* La₃ZnO in Imma: r2SCAN+rVV10 volume 25 A^3/atom
* Ti₂AuIn in P4/mmm: r²SCAN volume 18 A^3/atom
* TlCoPaS3 in Cmcm: r²SCAN volume 23 A^3/atom
* SrScPuO6 in P-31c: r2SCAN+U volume 15 A^3/atom
* GeTaTe₄ in Cmc2₁: r2SCAN+rVV10 volume 28 A^3/atom
* Ti2Rh9Cu in P4/mmm: r²SCAN volume 14 A^3/atom
* Hf₄In₂BN in P-3m1: r²SCAN volume 18 A^3/atom
* C₁₆H₁₆O₂ in P2₁/c: r2SCAN+rVV10 volume 9 A^3/atom
* Zr₃Ni₂AuZn₃ in P-62m: r²SCAN volume 16 A^3/atom
* YbPt2Si2 in I4/mmm: r²SCAN volume 17 A^3/atom
* LaRh₆In₅ in Cmmm: r²SCAN volume 17 A^3/atom
* C₂₀H₂₃N₃O₆S₂ in P1: r2SCAN+rVV10 volume 10 A^3/atom
* MgCo₄Ge₆ in I-42m: r²SCAN volume 15 A^3/atom
* PrVGe3 in P63/mmc: r²SCAN volume 19 A^3/atom
* Cs₂Mg(SO₄)₂·6H₂O in P2₁/c: r²SCAN volume 12 A^3/atom; vs observed: volume 11.77 Å³/atom (293 K, diffraction)
* Y₂NiCu₃Ge₄ in P-4m2: r²SCAN volume 17 A^3/atom